Simulation summary

Bi3ScO6 (space group R-3, #148), sodium in an interstitial position (Na_i) by r2SCAN, against HSE06's band edges → donor ionisation energy (EC − ED) 0.80 eV, acceptor ionisation energy (EA − EV) 2.67 eV, trap depth of the deepest defect level, relative to the nearest band edge 0.80 eV
LaNiRhGa2 (space group P4/nmm, #129), (104) face, spin polarization neglected by r²SCAN → surface energy γ 1.41 J/m2
Mg2ScSbO6 (space group R3, #146) by r²SCAN → ΔHf -2.76 eV/atom
L10 manganese aluminum by r²SCAN → ΔHf -0.32 eV/atom [measured: MnAl (phase not stated): formation enthalpy -43.4 kJ/mol, or -0.225 eV/atom]
BaCu2Zn3 (space group P6/mmm, #191) by r2SCAN+rVV10 → net magnetic moment μ 0.00 Bohr magnetons per atom
BaGa2Sb2 (space group Pnma), interstitial Fe by the study of a defect (r2SCAN+rVV10, against HSE06's band edges) → energy of formation of the defect with the Fermi energy at the gap centre, in the growth limit that favours it 1.70 eV, energy to form the interstitial from its elemental reservoir at a mid-gap Fermi level 1.62 eV
perovskite DyVO3 by r²SCAN → average volume per atom 11.2 Å3/atom
Ag2BeSiTe4 (space group I-4) by an optimally tuned hybrid (PBE-based, with a spin-orbit correction) → calculated Eg,dir − Eg,fund (OT hybrid functional) 0.18 eV
spinel zinc gallate by r²SCAN → self-trapped hole (STH) binding energy 0.20 eV, STH level depth 0.94 eV
DyFeCo3Ga (space group P2/m, #10) by r²SCAN → shear modulus G 65 GPa, Young modulus 168 GPa
calcium iridate (space group Cmcm, #63) by r²SCAN (remark: the magnetic order is undecided) → net magnetic moment μ 0.00 Bohr magnetons per atom [measured: saturation moment per atom 0.008 μB (polycrystal, 5 K, SQUID magnetometry)]
Ta4VGe3 (space group I4/mcm, #140) by r²SCAN → average volume per atom 15.8 Å3/atom
La8Sc7IrO24 (space group P-1), (20-3) surface by r²SCAN → surface energy γ 1.29 J/m2
Zr2AlN MAX phase, (21-30) face by r2SCAN+rVV10 → surface energy γ 2.09 J/m2
ZrNb3C4 (space group Pm-3m), (100) surface by r²SCAN → surface energy γ 1.53 J/m2
Bi5Al3Br12 (space group R-3c) by r2SCAN+rVV10 → shear modulus G 5 GPa, Young modulus 15 GPa
SrPt2As2 (space group P21/c, #14), (21-2) face by r²SCAN → vacuum work function 3.97 eV
Cu2ZnSnTe2S2 (space group C2, #5) by r2SCAN+rVV10 → ΔHf -0.38 eV/atom
BaIn2 (space group Imma, #74), (112) face by r²SCAN → vacuum work function 3.20 eV
In2TeSe (space group R3m), (01-18) surface by r²SCAN (remark: may be polar) → surface energy γ 0.32 J/m2
LaMoO4 (space group I41/a) by HSE06 → ΔHf -2.71 eV/atom
Mg2VO4 (space group I41/amd, #141) by r²SCAN → crystallographic density Dx 3.77 g/cm3, energy above the convex hull of competing phases 45 meV/atom, cohesive energy (E_coh) 5.59 eV/atom [measured: Mg2VO4 (spinel, Fd-3m): density 3.66 g/cm³ (X-ray density)]
silver metasilicate (space group P212121, #19) by DD-RSH-CAM with spin-orbit coupling → calculated DD-RSH-CAM minimum direct gap minus fundamental gap 0.00 eV
silicon dioxide (space group Pm-3m, #221), fluorine-on-oxygen substitution (F_O) by the study of a defect (r2SCAN, against HSE06's band edges) → energy of formation of the defect with the Fermi energy at the gap centre, in the growth limit that favours it 1.31 eV
Ta11PdSi24 (space group C2, #5), dilute Pd dopant by r²SCAN (remark: with the Pd on Si) → dopant solution energy 0.57 eV, E_sol(dopant) at the solubility limit 1.48 eV, dopant relaxation volume 5.3 Å³, Eb (solute–vacancy) -0.04 eV
antimony thiophosphate (space group P-1, #2), (01-1) face by r2SCAN+rVV10 → surface energy γ 0.12 J/m2
scheelite-type praseodymium(III) arsenate by the study of doping limits (r2SCAN, against HSE06's band edges) → n-type Fermi-level pinning position below the conduction band edge 1.19 eV, p-type pinning level E_pin − E_VBM 1.42 eV
CaRh2Si (space group Pnma, #62) by r²SCAN → calculated energy band gap 0.00 eV
CaMnF6 (space group R-3) by r2SCAN+U → B0 15 GPa
K2AlF5 (space group P4/mmm) by r²SCAN → shear modulus G 18 GPa, Young modulus 46 GPa
SrNiSn3 (space group I4mm, #107), (100) face by r²SCAN → r²SCAN adsorption energy of H -0.197 eV, *CO adsorption energy ΔE from r2SCAN -1.53 eV, difference in adsorption energy (H minus CO) at the r2SCAN level 1.33 eV
PbPr2Se4 (space group I-42d) by r2SCAN+rVV10 → ΔHf -1.76 eV/atom